Formula	Symmetry	System	measured	Method	Remark	Result
Ge₂Sn₂STe₃	P4/mmm	-	-	PET-OMAD-S (machine-learned potential)	-	lowest q = 0 optical phonon frequency ν_opt (minus sign if imaginary) -104.8 cm^-1
CdZn₅S₄Te₂	R3	-	-	PBEsol	-	Θ_D (elastic) 271.3 K
ZrB₁₂	Fm3̄m	-1% biaxial strain in the (001) plane	unstrained ZrB12 (Fm-3m): volume = 7.81 Å³/atom (140 K, diffraction)	r2SCAN	-	volume per atom 7.7 Å3/atom
Ba₃Al₂Ge₂	Immm	-	-	PET-MAD-S 1.6 (machine-learned potential)	without LO-TO splitting	highest phonon wavenumber at q = 0 (without LO–TO splitting) 348 cm^-1
Ti₃C	Pnma	-	-	r2SCAN	-	volume per atom 13.3 Å3/atom
C₆H₈N₈O₈	C2/m	-	-	LDA	-	electron effective mass m* 1.55 m_0
fcc Ar	Fm3̄m	+0.8% biaxial strain in the (111) plane	unstrained Ar (fcc, Fm-3m): band gap = 14.2 eV	HSE06+D3	-	calculated E_g^dir 10.18 eV; strain energy E_s -0.410 meV per atom; average in-plane stress (tensile positive) 0.036 GPa
C4H3IN2	Pnma	-	-	r2SCAN+D3(BJ)	doubtful: it includes the strain energy of another functional's geometry	ΔH_f 0.03 eV atom⁻¹